GaInPSb(112̄0) (P3m1), 4.3 Å slab
functional: PBE
VBM depth below vacuum: 5.23 eV

Ni₂CaSi (P6₃/mmc), Cu_Ni center, site fraction 1/16
functional: PW91
near-Fermi-level density of states (DOS, window half-width ≈ 0.4 eV): 0.530 states/eV per atom

NbTiO₄(010) (Cmmm), 10.1 Å slab
functional: PBE
work function Φ: 4.35 eV

YNi5 (P6/mmm)
functional: MACE-MPA-0 (machine-learned potential)
formation enthalpy: -0.32 eV atom⁻¹
experiment: formation enthalpy -204.6 kJ/mol (298 K, experimental value quoted from Pasturel et al.)

C14 Al₂Hf (P6₃/mmc)
functional: LDA
near-Fermi-level density of states (DOS, window half-width ≈ 0.4 eV): 0.356 states/eV per atom

BP (P63/mmc), sheet, 2 layers
functional: LDA
electron affinity (EA): 5.08 eV

Sn₈CuAu(010) (C222), 6.1 Å slab
functional: PBEsol
remark: doubtful: it includes the strain energy of another functional's geometry
surface energy per unit area: 0.45 J/m2

Li2TaNbO6 (R3)
functional: HSE06
theoretical widest DOS gap near the Fermi level EF: 5.056 eV
theoretical E_LUMO − E_HOMO: 5.056 eV

Mg2Hg (Pnma), neutral Hg interstitial, 24-atom cell, Mg-rich
functional: PBE
remark: doubtful: it includes the strain energy of another functional's geometry
ΔEf: 2.55 eV

ZnCdMgO₃ (Cm), V_Cd⁰ center (site 2 of 2), pure-element reservoirs, 36-atom supercell
functional: PBE+D3
remark: doubtful: it includes the strain energy of another functional's geometry
ΔEf: 5.37 eV

Sn₂TiS₄Se₂ (P3m1)
functional: LDA
theoretical E_LUMO − E_HOMO: 0.077 eV

GeSi₅N₈ (I4̄), V_Si⁰ center (site 2 of 2), pure-element reservoirs, 28-atom supercell
functional: PBE
remark: doubtful: it includes the strain energy of another functional's geometry
ΔEf: 9.83 eV